{"formula": "SrMoO3", "sg": "Imma", "xc": "DFT-r2SCAN", "largest atomic moment [μB]": 0.80, "magnetisation [T]": 0.00, "size of the spin polarisation at Fermi level [%]": 0.00, "lead of parallel spins over the best other order [meV per magnetic atom]": -109}
{"formula": "U₅O₄S₅(001) surface", "sg": "#139", "xc": "DFT-PBEsol", "work function [eV]": 4.77}
{"formula": "LiPdIn₄(101) surface", "sg": "#140", "xc": "r2SCAN+rVV10", "surface energy [J/m²]": 0.86}
{"formula": "NaPt₃B", "sg": "#191", "xc": "DFT-PBEsol", "magnetic moment [μB per atom]": 0.00}
{"formula": "Sc2CuAl3", "sg": "R-3m", "xc": "DFT-PBEsol", "shear modulus [GPa]": 69, "Young's modulus [GPa]": 168}
{"formula": "BaCa(O₂)₂(110) surface", "sg": "#2", "xc": "DFT-r2SCAN", "surface energy [J/m²]": 0.36}
{"formula": "NbNi₁₅Si₂₄", "sg": "#156", "case": "dilute Nb impurity", "xc": "DFT-r2SCAN", "remark": "with the Nb on Si", "heat of solution of the dopant [eV]": 0.47, "heat of solution of the dopant at saturation [eV]": 1.89, "change of volume by one atom of the dopant [Å³]": 6.2, "binding energy of the dopant with a vacancy [eV]": 0.11}
{"formula": "X1-lanthanum oxyorthosilicate", "xc": "DFT-HSE06", "calculated band gap [eV]": 6.21, "experimental value": "optical gap = 4.94 eV (undoped, indirect-allowed Tauc plot, diffuse reflectance)"}
{"formula": "tetraindium tritelluride", "sg": "#58", "xc": "the study of doping limits (r2SCAN+rVV10, against HSE06's band edges)", "n-type doping limit below the conduction-band bottom [eV]": -0.045, "p-type doping limit above the valence-band top [eV]": 0.09}
{"formula": "Ta₂Al₄C₅", "sg": "#166", "xc": "DFT-r2SCAN", "magnetic moment [μB per atom]": 0.00}
{"formula": "Fe2MoAl", "sg": "Fm-3m", "xc": "DFT-r2SCAN", "shear modulus [GPa]": 94, "Young's modulus [GPa]": 236}
{"formula": "thorium triselenide", "sg": "#11", "xc": "r2SCAN+rVV10", "volume [Å³ per atom]": 29.1}
{"formula": "AgC₆O₂N₂H₅S", "sg": "#14", "xc": "a fit to the RPA's screening (on r2SCAN's bands)", "inverse range of the screening [Å⁻¹]": 1.32}
{"formula": "Mo₂SeS₃", "sg": "#187", "xc": "r2SCAN+rVV10", "bulk modulus [GPa]": 56}
{"formula": "Y₄P₃Se", "sg": "#139", "xc": "DFT-r2SCAN", "shear modulus [GPa]": 64, "Young's modulus [GPa]": 155}
{"formula": "Pt3Sb2", "sg": "Ibam", "case": "(001) surface, slab: large", "xc": "DFT-r2SCAN", "adsorption energy of O by r2SCAN [eV]": 1.12}
{"formula": "MgTeO₄", "sg": "#14", "xc": "DFT-r2SCAN", "hole self-trapping energy [eV]": 0.516, "depth of the self-trapped hole's level [eV]": 1.63}
{"formula": "Sr₃RhZn₃", "sg": "#12", "xc": "r2SCAN+rVV10", "magnetic moment [μB per atom]": 0.00}
{"formula": "SiAsS", "sg": "#2", "xc": "optB86b-vdW", "calculated band gap [eV]": 1.35}
{"formula": "NiF3", "sg": "R-3", "xc": "DFT-r2SCAN", "bulk modulus [GPa]": 60}
{"formula": "UWC₂(111) surface", "sg": "#62", "xc": "DFT-r2SCAN", "surface energy [J/m²]": 2.39}
{"formula": "zincblende aluminum phosphide", "xc": "B3LYP", "calculated band gap [eV]": 2.99, "experimental value": "band gap = 2.5 eV"}
{"formula": "CoSn3Ge8Te12", "sg": "P1", "xc": "DFT-HSE06", "calculated band gap [eV]": 0.00}
{"formula": "Mg₃₆N", "sg": "#164", "case": "spin polarization neglected", "xc": "DFT-r2SCAN", "density [g/cm³]": 1.82, "cohesive energy [eV/atom]": 1.83, "states at Fermi level [per eV per atom]": 0.333}
{"formula": "MnFeSi₂", "sg": "#4", "xc": "DFT-r2SCAN", "energy of the cheapest swap of two unlike atoms [eV]": -0.20}
{"formula": "Ga27As26N", "sg": "F-43m", "xc": "DFT-HSE06", "magnetic moment [μB per atom]": 0.00}
{"formula": "Mg₂SnSiP₄", "sg": "#82", "xc": "DFT-HSE06", "calculated band gap [eV]": 2.33}
{"formula": "Zr₂Ge(103) surface", "sg": "#140", "xc": "DFT-r2SCAN", "surface energy [J/m²]": 2.12}
{"formula": "Pb₄SnTe₅", "sg": "#166", "xc": "DFT-HSE06", "calculated band gap [eV]": 0.92, "experimental value": "Pb0.8Sn0.2Te (alloy, Fm-3m): band gap = 0.21 eV (300 K, p-type, electrolyte contact, near-surface region, capacitance-voltage extrapolation)"}
{"formula": "AsS₂", "sg": "#4", "case": "Ru_As", "xc": "the study of a defect (r2SCAN+rVV10, against HSE06's band edges)", "defect's formation energy in mid-gap, under the growth that favours it [eV]": 2.26}
{"formula": "scheelite-type zirconium germanate(001) surface", "xc": "DFT-r2SCAN", "adsorption energy of H2O on a metal or metalloid ion [eV]": -1.00, "adsorption energy of NH3 on a metal or metalloid ion [eV]": -1.05, "adsorption energy of H2O on a metal or metalloid ion less that of NH3 [eV]": 0.05}
{"formula": "TaFeGe(112) surface", "sg": "#62", "case": "spin polarization neglected", "xc": "DFT-PBEsol", "surface energy [J/m²]": 2.23}